Calculated properties

At the PBEsol+SOC level, YCo3Ni2 (P6/mmm) (spins parallel) shows a calculated band gap of 0.00 eV.

At the HSEsol level, Nb3AlN2 (P63/mmc, hexagonal) (remark: without LO-TO splitting) shows a top optical phonon of 565 cm-1.

According to PET-MAD-S 1.6 (machine-learned potential), KAgPtF6 (P312, trigonal) has a shear modulus (Hill average) of 6.88 GPa, a Young's modulus (Hill average) of 18.89 GPa, an elastic constant C11 of 46.59 GPa, an elastic constant C12 of 38.14 GPa, an elastic constant C13 of 17.85 GPa and an elastic constant C33 of 20.96 GPa.

At the GGA-PBEsol level, CdTe (P42/mnm, tetragonal) shows a calculated smallest direct gap of 0.780 eV. Experiment gives CdTe (sphalerite, F-43m) a band gap of 1.5 eV (at Γ).

According to GGA-PBEsol, NaMnO2 (P-1, triclinic) has a shear modulus (Hill average) of 61.02 GPa, a Young's modulus (Hill average) of 151.2 GPa, a largest spin moment on one atom of 3.462 μB, a Poisson's ratio (Hill average) of 0.239, a longitudinal speed of sound in a polycrystal of 6.452 km/s and a transverse speed of sound in a polycrystal of 3.781 km/s. In experiments on it, the ordered moment is 2.92 μB (for Mn, neutron powder diffraction).

According to PBEsol+SOC, BiGa2FeO6 (R3, rhombohedral) (remark: not the ground state) has a net moment of 0.50 μB/atom.

According to DFT-LDA, Nb5WCo4 (P4/mmm, tetragonal) has a density of states within about 0.2 eV of the Fermi level of 1.071 states/eV per atom.

According to r²SCAN, N-Nb2O5 (C2/m, monoclinic) (-3.6% equibiaxial strain in (001), other strain components zero) (remark: doubtful: the cell isn't fully relaxed) has a calculated band gap of 2.43 eV. When unstrained Nb2O5 (amorphous) is measured, the band gap is 3.4 eV.

According to r²SCAN+rVV10, Li2CaPH (Cmcm, orthorhombic) (using the Li2SrPH cell parameters) has a calculated smallest direct gap of 1.804 eV.

At the r²SCAN level, AgIn5 (Cmmm) (+1.6% biaxial strain in the (100) plane, other dimensions held) shows a density of states within about 0.2 eV of the Fermi level of 0.423 states/eV per atom, an energy relative to the unstrained cell of 3.878 meV/atom and a mean in-plane stress, positive in tension of 1.504 GPa.

According to rev-vdW-DF2, IrRhZnAl (P4222, tetragonal) (remark: doubtful) has a density of states within about 0.4 eV of the Fermi level of 0.326 states/eV per atom.

According to GGA-PBEsol, HfCoGa2 (Cmcm) has a density of states within about 0.2 eV of the Fermi level of 0.448 states/eV per atom, a shear modulus (Hill average) of 78.48 GPa, a Young's modulus (Hill average) of 201.9 GPa, a Poisson's ratio (Hill average) of 0.286, a longitudinal speed of sound in a polycrystal of 4.962 km/s and a transverse speed of sound in a polycrystal of 2.716 km/s.

At the r²SCAN-L level, Ag2CeN2 (P-3m1, trigonal) (-2.4% biaxial strain parallel to (0001)) shows a volume of 15.2 Å³/atom.

At the mTASK level, antifluorite Mg2Ge (Fm-3m) (+2% uniaxial strain along [001], other dimensions held) shows a median energy of the optical transitions of 4.346 eV.

According to TASK, V5W3Pd4 (I4mm, tetragonal) (I4mm ordering, 67% unlike pairs) has a calculated band gap of 0.00 eV.

At the r²SCAN level, half-Heusler YNiBi (F-43m) (+2% biaxial strain in the (001) plane) shows an energy relative to the unstrained cell of 10.47 meV/atom and a mean in-plane stress, positive in tension of 3.699 GPa.

At the r²SCAN level, K2ZrTaO6 (Fm-3m, cubic) (+0.75% biaxial strain parallel to (001)) shows a density of 5.364 g/cm³, a mean distance to the nearest neighbour of 2.184 Å, a shortest distance from O to its first shell of neighbours of 1.984 Å, a longest distance from O to its first shell of neighbours of 2.118 Å and a strain normal to the (001) plane of -0.280 %.

According to rMS-RPBEl, Ba2HfMoO6 (Fm-3m, cubic) has a calculated band gap of 0.00 eV.

According to GGA-PBEsol, ordered Ca0.5Ba0.5TiO3 (P4mm, tetragonal) has an energy of formation of -3.20 eV/atom.

At the HSE level, Mg3MoN3 (Cmcm) (+1.6% biaxial strain in the (001) plane) shows a density of states within about 0.4 eV of the Fermi level of 0.081 states/eV per atom.

According to HSE, LiAgSc2Se4 (I-4, tetragonal) has a calculated smallest direct gap of 3.253 eV, a shear modulus (Hill average) of 9.60 GPa, a Young's modulus (Hill average) of 26.57 GPa, an elastic constant C11 of 44.92 GPa, an elastic constant C12 of 32.51 GPa and an elastic constant C13 of 35.15 GPa.

According to PET-OMat-S (machine-learned potential), Sc6CoNi (Pmmm, orthorhombic) has a bulk modulus of 64 GPa.

At the PET-OMAD-S (machine-learned potential) level, Pt2Zn4GaSi (P-6m2, hexagonal) (remark: without LO-TO splitting) shows a top optical phonon of 314 cm-1.

At the GGA-PBEsol level, ScRhGe (P-62m, hexagonal) ([11-20] axis strained by +1.6%, remaining dimensions unchanged) shows a density of states within about 0.2 eV of the Fermi level of 0.429 states/eV per atom, an energy relative to the unstrained cell of 3.267 meV/atom and a uniaxial stress, positive in tension of 4.008 GPa.

According to optB88-vdW, Nb5Mo (Cmmm, orthorhombic) has a volume of 17.7 Å³/atom.

At the MACE-MPA-0 (machine-learned potential) level, Mn14CrCo (P4/mmm, tetragonal) shows a bulk modulus of 115 GPa.

According to evGW0@PBEsol, Al3N2P (Cmc21, orthorhombic) has a calculated smallest direct gap of 3.849 eV.

According to HSE, β-Ga2Se3 (Cc) (+5.4% shear strain between [100] and [010]) has a calculated band gap of 2.08 eV. Experiment gives unstrained Ga2Se3 (β, Cc) a band gap of 2.04 eV (77 K, indirect, electroabsorption).

According to MACE-MPA-0 (machine-learned potential), ZnAsP (P3m1, trigonal) (remark: without LO-TO splitting) has a top optical phonon of 235 cm-1.

At the r²SCAN+D3(BJ) level, ordered Ga0.75Al0.25Se0.5S0.5 (P3m1, trigonal) ([1-100] axis strained by +2.4%, remaining dimensions unchanged) shows a hole mass (harmonic mean over directions) of 0.460 m_e, an energy relative to the unstrained cell of 4.232 meV/atom and a uniaxial stress, positive in tension of 2.579 GPa.

At the r²SCAN level, Ba2Lu2O5 (Ima2, orthorhombic) shows a volume of 17.9 Å³/atom.

According to HSE, La4Ti3O12 (R-3) (at 12 GPa) has a calculated band gap of 4.60 eV. Experimentally, La4Ti3O12 (R-3) at ambient pressure has a band gap of 3.9 eV (powder, diffuse reflectance).